Computed values

With GGA-PBEsol, we obtain for Al3Cu2Pt (space group #65) an average volume per atom of 13 Å³/atom.
When Sb2Se2Te (R3m) is measured, the volume is 28.79 Å³/atom (diffraction). Calculations on Sb2Se2Te (space group #12) with PET-OMAD-S+D3(BJ) (machine-learned potential) yield an average volume per atom of 26 Å³/atom.
With HSE, we obtain for lutetium monosilicide (LuSi) (space group #63) an average volume per atom of 20 Å³/atom.
With SevenNet-l3i5 (machine-learned potential), we obtain for MoNbV2C3 (space group #160) an average volume per atom of 11 Å³/atom.
Calculations on Ga6N2P3As (space group #156) with HSE yield an average volume per atom of 18 Å³/atom.
With r²SCAN, we obtain for Ru2MoNb3 (space group #123) an average volume per atom of 16 Å³/atom.
With AM05, we obtain for Ba2GaO4 (space group I4/mmm) an average volume per atom of 15 Å³/atom.
With GGA-PBEsol, we obtain for HgRb2GeSe4 (space group #121) an average volume per atom of 29 Å³/atom.
With MACE-MPA-0 (machine-learned potential), we obtain for NaKRbAs (space group #216) an average volume per atom of 30 Å³/atom.
With vdW-DF2, we obtain for Ga3In2BP6 (space group #25) an average volume per atom of 22 Å³/atom.
With vdW-DF3-opt2, we obtain for Zr3S2Te4 (space group #156) an average volume per atom of 27 Å³/atom.
With OFR2, we obtain for ZnNi2IrB (space group #123) an average volume per atom of 12 Å³/atom.
Calculations on Ge2Si (space group #141) ((110) in-plane biaxial strain of -1%) with MS2 yield an average volume per atom of 22 Å³/atom.
With MS1, we obtain for Ga3InPSb2As (space group #25) (uniaxial strain ∥ [001]: -1%) an average volume per atom of 27 Å³/atom.
Calculations on Cu5Pd3 (space group #65) (uniaxial strain ∥ [001]: +1.6%) with HSE (remark: doubtful: it relaxed to a cell whose proportions differ from the given one's by over 8%) yield an average volume per atom of 13 Å³/atom.
With GGA-PBEsol, we obtain for Bi2GaScS6 (space group #6) an average volume per atom of 24 Å³/atom.
Calculations on Cu3Pd4 (space group #146) with SevenNet-0 (machine-learned potential) yield an average volume per atom of 14 Å³/atom.
As measured, FeSn2 (I4/mcm) has a volume of 18.97 Å³/atom (diffraction). Calculations on CuAl2-type iron distannide with BEEF-vdW (remark: not the ground state) yield an average volume per atom of 20 Å³/atom.
With TPSS, we obtain for GaInPAs (space group #17) an average volume per atom of 25 Å³/atom.
Calculations on Ru4MoTi3 (space group #47) with GGA-PBEsol yield an average volume per atom of 14 Å³/atom.
Calculations on In4La4SeS (space group #12) with SG4 yield an average volume per atom of 27 Å³/atom.
With BEEF-vdW, we obtain for PbHgCu2Te4 (space group #121) an average volume per atom of 33 Å³/atom.
Calculations on PtNi3N (space group #221) with OFR2 yield an average volume per atom of 11 Å³/atom.
Calculations on CuTa2Hf (space group #123) with HSE yield an average volume per atom of 18 Å³/atom.
Calculations on cesium trifluoride (CsF3) (space group #166) with r²SCAN yield an average volume per atom of 19 Å³/atom.
Calculations on PbCaS2 (space group R-3m) with GGA-PBEsol yield an average volume per atom of 24 Å³/atom.
Calculations on MoV2TiN4 (space group #156) with GGA-PBEsol yield an average volume per atom of 9 Å³/atom.
Experimentally, PbF2 (Fm-3m) has a volume of 17.46 Å³/atom (diffraction). With r²SCAN+SOC, we obtain for PbF2 (space group Fm-3m) an average volume per atom of 17 Å³/atom.
Calculations on W2Ta3 (space group #166) with GGA-PBEsol yield an average volume per atom of 17 Å³/atom.
With BEEF-vdW, we obtain for Ca3MgAg2 (space group P4/mmm) an average volume per atom of 28 Å³/atom.
With r²SCAN+D3(BJ), we obtain for Ag2InBSe4 (space group I-4) an average volume per atom of 23 Å³/atom.
With r²SCAN, we obtain for Ag4Sc3Y (space group #123) an average volume per atom of 21 Å³/atom.